Simulation summary

Crystal; Space group; System; experiment; Functional; Remark; Result
orthorhombic In3BP4; Pmm2; -; -; MGGAC; -; calculated E_gap 1.12 eV
rhombohedral La2Cu intermetallic; R-3m; -; -; HSE06; -; calculated E_gap 0.00 eV
RuCoNiAl3; P4mm; -1% biaxial strain in the (110) plane; -; r²SCAN; -; "lattice parameter a 2.922 Å; c-axis lattice parameter 8.425 Å; calculated density 6.920 g/cm3; average nearest-neighbor distance 2.472 Å; shortest Ni nearest-neighbour distance 2.464 Å; maximum first-shell Ni–neighbour separation r_max 2.922 Å"
Li2TlAsI6; R-3; -1% uniaxial strain along [0001]; -; HSE06; -; calculated E_gap 2.60 eV
tetragonal Mg2AgAu4 intermetallic; I4/mmm; -; -; PET-OMat-S (machine-learned potential); without LO-TO splitting; highest Γ-point phonon frequency 240 cm⁻¹
Li2InAlSeS3; P1; -; -; r²SCAN; -; "calculated density 3.109 g/cm3; average nearest-neighbor distance 2.349 Å; lattice parameter a 5.683 Å; cell parameter along the b axis 5.741 Å; c-axis lattice parameter 6.728 Å; average distance from Se to its 4 nearest neighbors 2.512 Å"
tetragonal AlSb (aluminum antimonide); P4_2/mnm; -; AlSb (F-43m): volume = 28.86 Å³/atom (diffraction); TM; -; V/N 30.5 Å^3/atom
hexagonal CdV4GaC2 (cadmium vanadium gallium carbide); P-6m2; -; -; PET-OMAD-S (machine-learned potential); -; "elastic modulus C44 92.92 GPa; Poisson's ratio (Voigt–Reuss–Hill average) 0.257; vL (polycrystal) 6.255 km/s; polycrystalline transverse sound velocity 3.578 km/s; elastic-constant Debye temperature TD 514.7 K"
tetragonal SrPt2ZnAl intermetallic; I-4m2; -; -; r²SCAN; -; resistivity ρ at 300 K 11.3 micro-ohm cm
rhombohedral NiSnF6 (nickel tin fluoride); R-3; under an applied pressure of 5 GPa; -; PBEsol+SOC; -; "maximum spin magnetic moment on a single atom 1.685 μB; maximum absolute m_orb over all atomic sites 0.161 μB"
rhombohedral Pb3Zn2Se2Te3; R3m; using the Hg3Zn2Se2Te3 cell parameters; -; r²SCAN; -; "average nearest-neighbor distance 2.659 Å; average of the 4 shortest interatomic distances from the Pb site 2.879 Å"
orthorhombic NbPt2 intermetallic; Immm; +1% uniaxial strain parallel to [010]; -; PBEsol; -; "electronic DOS in a window of about ±0.2 eV centered on the Fermi energy 0.527 states/eV per atom; mean Fermi speed 6.361 10⁵ m/s; E(ε) − E(0) 1.142 meV atom⁻¹; uniaxial stress (tension positive) 2.346 GPa"